DFT results

When PtFe2B2 in P4/mbm (in the unit cell of Fe2NiB2) is calculated with HSE06, the calculated bandgap is 0.00 eV. As measured, SnS2 (P-3m1) has a band gap of 2.1 eV (n-type). When SnS2 in P21/c is calculated with r2SCANh, the calculated bandgap is 3.04 eV. When C18H16N2O4 in P-1 is calculated with r2SCAN+D3(BJ), the calculated bandgap is 2.74 eV. In the lab, unstrained Nb (Im-3m) shows a band gap of 0 eV (a metal, no gap). We ran HSE06 on Nb (+1.6% biaxial (110) strain at constant perpendicular cell length) and found that its calculated bandgap is 0.00 eV. When TaSc2C2 in C2/c is calculated with HSE06, the calculated bandgap is 0.00 eV. We ran PBEsol+DMFT on PdSrF6 in R-3m and found that its calculated bandgap is 3.00 eV. We ran HSE06 on Ti4GaSiC2 in P-6m2 and found that its calculated bandgap is 0.00 eV. We ran PBEsol on Al6PtNiRh4 in P4/mmm and found that its calculated bandgap is 0.00 eV. When AlScSi2 in P-3m1 is calculated with PBEsol+SOC, the calculated bandgap is 0.00 eV. When C10H12N2O8S2 in P-1 is calculated with HSE06+D3(BJ), the calculated bandgap is 5.12 eV. We ran HSE06+D3 on C4H10F4GeS2 in P21/c and found that its calculated bandgap is 5.94 eV. When TaPt2Se3Te3 in Cm (at 8 GPa) is calculated with HISS, the calculated bandgap is 0.00 eV. We ran HSEsol on Ag2SiTe3 in Imm2 (+1.5% [100] uniaxial strain, lateral dimensions fixed) and found that its calculated bandgap is 0.00 eV. When TiNbRu4Co2 in Pmm2 is calculated with r2SCAN, the calculated bandgap is 0.00 eV. When Ba2Lu2S5 in Ima2 is calculated with B3LYP, the calculated bandgap is 3.35 eV. We ran r2SCAN on VWO4 in I41md (uniaxially strained by +1.5% along [100]) and found that its calculated bandgap is 0.00 eV. We ran PBEsol on Rb2KCs3S6 in Imm2 and found that its calculated bandgap is 1.72 eV. We ran GW (G0W0@r2SCAN) on GaCd2CuSe4 in Pmn21 and found that its calculated bandgap is 0.95 eV. We ran LDA (VWN) on Fe2TlTe3 in Cmcm (spins up-up-down-down) and found that its calculated bandgap is 0.00 eV. We ran LDA on HfGeSi2O8 in P3 and found that its calculated bandgap is 4.48 eV. We ran WC on W3Ta in Immm (under biaxial strain of -3% in the (100) plane) and found that its calculated bandgap is 0.00 eV. We ran LDA on SnTiZrS6 in R3 (+2% biaxial (0001) strain at constant perpendicular cell length) and found that its calculated bandgap is 0.15 eV. We ran HSE06 on SnCd2STe2 in P-3m1 (on the lattice of SnGe2STe2) and found that its calculated bandgap is 0.00 eV. When ScMnSe3 in Pnma is calculated with MS1, the calculated bandgap is 0.00 eV. We ran HSE06 on MoKRbCl4Br2 in C2 (uniaxially strained by -1.2% along [001]) and found that its calculated bandgap is 1.26 eV. We ran revPBE0 on KNbO3 in Amm2 (remark: doubtful: a reported test of magnetic order or of stability may not show what is said of it) and found that its calculated bandgap is 4.35 eV. When Cd4KRbCs2P4 in C2/m (under biaxial strain of +1% in the (010) plane) is calculated with r2SCAN, the calculated bandgap is 0.58 eV. When AlHfGe in Cmcm (under biaxial strain of +0.75% in the (001) plane) is calculated with r2SCAN, the calculated bandgap is 0.00 eV. We ran r2SCAN on Ca3BiO6 in R-3 (on the lattice of Sr3BiO6) and found that its calculated bandgap is 0.00 eV. When CuGeSiP3 in Cm is calculated with WC, the calculated bandgap is 0.00 eV. When Ga5Sb3N7As in P3m1 (in the unit cell of Ga5Al3N7As) is calculated with HSE12s, the calculated bandgap is 0.00 eV. Experiment gives PtV3 (Pm-3n) a band gap of 0 eV (a metal, no gap). We ran TM on A15 PtV3 in Pm-3n and found that its calculated bandgap is 0.00 eV.